Simulation summary

| Compound | Symmetry | System | Theory | Remark | Result | observed |
|---|---|---|---|---|---|---|
| Cd2Zn2S3Se | P3m1, no. 156 | biaxial ε∥ = -3%, (0001) plane | HSE06@PBE | - | calculated band gap 1.51 eV | - |
| Al2Cu | P-3m1, no. 164 | biaxial ε∥ = +3%, (11-20) plane | EAM (force field) | doubtful: it relaxed to a cell whose proportions differ from the given one's by over 8%; without LO-TO splitting | top optical phonon 251 cm-1 | - |
| Al2AsSb | R3m | -0.75% biaxial strain in the (0001) plane | PBE | without LO-TO splitting | top optical phonon 349 cm-1 | - |
| zincblende BeS | F-43m, no. 216 | -2% strain applied along the [001] axis | PBEsol+D3(BJ)-ATM | - | mean electronic relative permittivity 5.444; long-wavelength refractive index (mean over directions) 2.333; birefringence (extraordinary less ordinary index) -0.019 | - |
| Pb2HfTiO6 | Pmm2, no. 25 | biaxial ε∥ = +1.6%, (001) plane | PET-MAD-S 1.6+D3(BJ) (machine-learned potential) | - | volume 13.6 Å³/atom | - |
| Li2BiNbO6 | R3, no. 146 | - | PET-MAD-S 1.6 (machine-learned potential) | - | elastic constant C44 94.91 GPa | - |
| GePb3 | P-4m2, no. 115 | external pressure of 1 GPa | PBE | doubtful | mean Fermi velocity 5.686 10⁵ m/s | - |
| rocksalt ScN | Fm-3m, no. 225 | using the HfN cell parameters | PW91 | without LO-TO splitting | top optical phonon 267 cm-1 | ScN (Fm-3m): highest zone-centre phonon 340.7 cm⁻¹ (film, spectroscopic ellipsometry) |